gallium aluminum arsenide (GaAl₄As₅) (I4̄m2, No. 119) was studied in PET-OMAD-S (machine-learned potential), where its shear modulus (Hill average) equals 36.65 GPa, its Young's modulus (Hill average) equals 92.89 GPa, its Poisson's ratio (Hill average) equals 0.267, its Vickers hardness (empirical estimate) equals 5.534 GPa, its longitudinal speed of sound in a polycrystal equals 5.364 km/s and its transverse speed of sound in a polycrystal equals 3.023 km/s.
the Co-Ni-Cu compound Co₂NiCu (P4mm, No. 99) was studied in PET-OMat-S (machine-learned potential), where its shear modulus (Hill average) equals 80.71 GPa, its Young's modulus (Hill average) equals 209.9 GPa, its elastic constant C11 equals 308.8 GPa, its elastic constant C12 equals 76.48 GPa, its elastic constant C13 equals 145.1 GPa and its elastic constant C33 equals 228.9 GPa.
Within rVV10, CO2-III (Cmce) is found to have a shear modulus (Hill average) of 4.78 GPa, a Young's modulus (Hill average) of 12.41 GPa, an energy relative to the Pnma structure of -3.66 meV/atom and a Poisson's ratio (Hill average) of 0.298. As measured, CO2 (Pa-3) has a Poisson's ratio of 0.26 (80 K). As measured, CO2 (solid, Pa-3) has a Young's modulus of 13.12 GPa (80 K).
cesium sodium iron bromide (Cs₂NaFeBr₆) (Fm3̄m, No. 225) was studied in PBEsol (remark: not the ground state), where its shear modulus (Hill average) equals 9.99 GPa, its Young's modulus (Hill average) equals 25.60 GPa, its elastic constant C44 equals 8.53 GPa, its largest spin moment on one atom equals 3.770 μB, its Poisson's ratio (Hill average) equals 0.281 and its longitudinal speed of sound in a polycrystal equals 2.755 km/s.
Within PBEsol, calcium manganese fluoride (CaMnF₆) (P312, No. 149) is found to have a shear modulus (Hill average) of 18.70 GPa, a Young's modulus (Hill average) of 49.03 GPa, a largest spin moment on one atom of 2.684 μB, an energy relative to the R-3 structure of 9.17 meV/atom, a Poisson's ratio (Hill average) of 0.311 and a longitudinal speed of sound in a polycrystal of 4.621 km/s.
the Ag-Cu-Al compound Ag₂Cu₄Al (R3m, No. 160) was studied in PET-OMat-S (machine-learned potential), where its shear modulus (Hill average) equals 31.52 GPa, its Young's modulus (Hill average) equals 86.56 GPa, its elastic constant C11 equals 163.6 GPa, its elastic constant C12 equals 96.00 GPa, its elastic constant C13 equals 79.79 GPa and its elastic constant C33 equals 184.0 GPa.
Within MACE-MPA-0 (machine-learned potential), the Ba-Au-Cu compound BaAu₃Cu₂ (P6/mmm, No. 191) (constrained to the BaPt₃Cu₂ lattice) is found to have a shear modulus (Hill average) of 41.86 GPa, a Young's modulus (Hill average) of 113.0 GPa, an elastic constant C11 of 173.4 GPa, an elastic constant C12 of 97.59 GPa, an elastic constant C13 of 98.97 GPa and an elastic constant C33 of 193.6 GPa.
Within MACE-MPA-0 (machine-learned potential), tantalum palladium platinum germanide (Ta₂PdPtGe₂) (Pmc2₁, No. 26) is found to have a shear modulus (Hill average) of 55.08 GPa, a Young's modulus (Hill average) of 151.4 GPa, a Poisson's ratio (Hill average) of 0.374, a longitudinal speed of sound in a polycrystal of 4.414 km/s, a transverse speed of sound in a polycrystal of 1.980 km/s and an elastic Debye temperature of 264.3 K.
Within MACE-MPA-0 (machine-learned potential), MnRh5Co2 (I4/mmm) is found to have a shear modulus (Hill average) of 114.0 GPa, a Young's modulus (Hill average) of 290.3 GPa, an elastic constant C11 of 321.5 GPa, an elastic constant C12 of 163.3 GPa, an elastic constant C13 of 161.2 GPa and an elastic constant C33 of 303.4 GPa.
the Mg-Mn-Rh compound MgMnRh₂ (Fm3̄m, No. 225) was studied in PET-OMat-S (machine-learned potential) (remark: not the ground state), where its shear modulus (Hill average) equals 58.36 GPa, its Young's modulus (Hill average) equals 153.8 GPa, its elastic constant C11 equals 181.4 GPa, its elastic constant C12 equals 119.5 GPa, its elastic constant C44 equals 89.14 GPa and its Poisson's ratio (Hill average) equals 0.317.
Pb₅Ge₆C (Pm, No. 6) was studied in PET-OMAD-S (machine-learned potential) (remark: doubtful: it relaxed to a cell whose proportions differ from the given one's by over 8%), where its shear modulus (Hill average) equals 9.11 GPa, its Young's modulus (Hill average) equals 25.24 GPa, its Poisson's ratio (Hill average) equals 0.385, its longitudinal speed of sound in a polycrystal equals 2.423 km/s, its transverse speed of sound in a polycrystal equals 1.046 km/s and its elastic Debye temperature equals 120.9 K.
Within MACE-MPA-0 (machine-learned potential), barium strontium gallium oxide (BaSrGa₄O₈) (P1, No. 1) is found to have a shear modulus (Hill average) of 31.86 GPa, a Young's modulus (Hill average) of 81.05 GPa, a Poisson's ratio (Hill average) of 0.272, a longitudinal speed of sound in a polycrystal of 4.642 km/s, a transverse speed of sound in a polycrystal of 2.597 km/s and an elastic Debye temperature of 342.5 K.
Within PET-OMat-S (machine-learned potential), the Ta-Ti-V-Mo compound TaTiVMo₅ (I4mm, No. 107) is found to have a shear modulus (Hill average) of 54.65 GPa, a Young's modulus (Hill average) of 151.0 GPa, an elastic constant C11 of 283.8 GPa, an elastic constant C12 of 198.4 GPa, an elastic constant C13 of 155.9 GPa and an elastic constant C33 of 325.0 GPa.
strontium yttrium ruthenium oxide (Sr₂YRuO₆) (C2/m, No. 12) was studied in SevenNet-0 (machine-learned potential), where its shear modulus (Hill average) equals 49.25 GPa, its Young's modulus (Hill average) equals 131.8 GPa, its Poisson's ratio (Hill average) equals 0.339, its longitudinal speed of sound in a polycrystal equals 6.111 km/s, its transverse speed of sound in a polycrystal equals 3.018 km/s and its elastic Debye temperature equals 416.9 K.
Within PBEsol, strontium lead selenide (Sr₅PbSe₆) (P3̄1m, No. 162) (constrained to the Sr₅PbTe₆ lattice) is found to have a shear modulus (Hill average) of 15.87 GPa, a Young's modulus (Hill average) of 36.76 GPa, an elastic constant C11 of 41.56 GPa, an elastic constant C12 of 9.08 GPa and an elastic constant C13 of 0.02 GPa.
Within SevenNet-l3i5 (machine-learned potential), the Y-Co-Cu compound Y₂CoCu (P4/mmm, No. 123) (remark: not the ground state) is found to have a shear modulus (Hill average) of 14.25 GPa, a Young's modulus (Hill average) of 40.40 GPa, an elastic constant C11 of 126.2 GPa, an elastic constant C12 of 60.30 GPa, an elastic constant C13 of 60.59 GPa and an elastic constant C33 of 120.5 GPa.
Within SevenNet-l3i5+D3(BJ) (machine-learned potential), gold scandium oxide (AuScO₂) (R3̄m, No. 166) is found to have a shear modulus (Hill average) of 34.03 GPa, a Young's modulus (Hill average) of 94.34 GPa, an elastic constant C11 of 176.7 GPa, an elastic constant C12 of 79.92 GPa, an elastic constant C13 of 121.5 GPa and an elastic constant C33 of 332.8 GPa.
NaAlSe2 (I-42d) was studied in MACE-MPA-0 (machine-learned potential), where its shear modulus (Hill average) equals 7.86 GPa, its Young's modulus (Hill average) equals 21.74 GPa, its elastic constant C11 equals 68.15 GPa, its elastic constant C12 equals 25.34 GPa, its elastic constant C13 equals 28.41 GPa and its elastic constant C33 equals 26.30 GPa.
Within PET-OMat-S (machine-learned potential), manganese hafnium antimonide (MnHfSb₂) (P3̄m1, No. 164) is found to have a shear modulus (Hill average) of 40.20 GPa, a Young's modulus (Hill average) of 102.9 GPa, an elastic constant C11 of 111.0 GPa, an elastic constant C12 of 50.48 GPa, an elastic constant C13 of 68.41 GPa and an elastic constant C33 of 105.9 GPa.
Within PET-OMat-S (machine-learned potential), the Ni-Au-Sn compound Ni₂Au₂Sn₃ (Amm2, No. 38) is found to have a shear modulus (Hill average) of 18.69 GPa, a Young's modulus (Hill average) of 52.26 GPa, a Poisson's ratio (Hill average) of 0.398, a longitudinal speed of sound in a polycrystal of 3.241 km/s, a transverse speed of sound in a polycrystal of 1.333 km/s and an elastic Debye temperature of 166.7 K.
strontium lutetium indium telluride (Sr₂LuInTe₄) (Imma, No. 74) (C2/m ordering, 62% unlike pairs) was studied in PET-OMat-S (machine-learned potential), where its shear modulus (Hill average) equals 17.65 GPa, its Young's modulus (Hill average) equals 45.00 GPa, its highest zone-centre vibration of the computed cell equals 148.4 cm⁻¹, its energy relative to the P2/m order with 46% unlike pairs equals 1.339 meV/atom, its Poisson's ratio (Hill average) equals 0.275 and its longitudinal speed of sound in a polycrystal equals 3.124 km/s.
Within PET-OMAD-S (machine-learned potential), the La-Cu-Sn compound La₂CuSn₆ (Amm2, No. 38) is found to have a shear modulus (Hill average) of 32.82 GPa, a Young's modulus (Hill average) of 83.22 GPa, a Poisson's ratio (Hill average) of 0.268, a longitudinal speed of sound in a polycrystal of 3.732 km/s, a transverse speed of sound in a polycrystal of 2.101 km/s and an elastic Debye temperature of 234.5 K.
indium thallium chloride (InTlCl₆) (R3̄, No. 148) was studied in SOGGA11, where its shear modulus (Hill average) equals 9.14 GPa, its Young's modulus (Hill average) equals 24.08 GPa, its elastic constant C11 equals 31.23 GPa, its elastic constant C12 equals 12.48 GPa and its elastic constant C13 equals 17.99 GPa.
Within SevenNet-l3i5 (machine-learned potential), the Fe-Pt-Pd compound FePtPd₂ (P3m1, No. 156) is found to have a shear modulus (Hill average) of 51.58 GPa, a Young's modulus (Hill average) of 141.4 GPa, an elastic constant C11 of 311.2 GPa, an elastic constant C12 of 190.7 GPa, an elastic constant C13 of 96.95 GPa and an elastic constant C33 of 270.9 GPa.